Calculated properties

## rhombohedral LaGaO3 in R-3c, +2.4% biaxial strain in the (0001) plane, other dimensions held
PBE results
remark: without LO-TO splitting
highest-frequency Γ mode without LO–TO splitting: 597 1/cm

## Ge5Sn in I-4m2
PBE results
electronic density of states near the Fermi level (within about 0.2 eV): 0.058 states/eV per atom

## huntite-type HoFe3B4O12 in R32
PBE+U results
a: 9.616 Å
unit-cell edge length c: 7.647 Å

## tetragonal perovskite lead titanate, (001) in-plane biaxial strain of +1.5%, no out-of-plane cell relaxation
PBEsol results
remark: doubtful: the result may have an error that comes from the set-up or the analysis
electron effective mass m*: 0.83 m_e

## ZrO2 (zirconia) in P4_2/nmc, ε = +3.6% along [110], all other strain components zero
GW (G₀W₀@PBE) results
theoretical minimum vertical band gap: 5.258 eV
experiment: ZrO2 (tetragonal, P42/nmc): smallest direct gap = 5.87 eV (film, nanostructure, 5 nm layers in Al2O3 nanolaminate, Al2O3 absorption subtracted, optical transmission and reflection)

## ZrSi3C2Ge2 in Pm
PBE results
theoretical band gap: 0.00 eV

## PtMn3 in Pm-3m
LDA results
remark: not the ground state; doubtful
volume per atom: 11.3 Å^3/atom
experiment: volume = 14.08 Å³/atom (diffraction)

## Zn2SnGeO6 in R3, biaxially strained by +1.5% in the (10-10) plane
AM05 results
theoretical band gap: 1.26 eV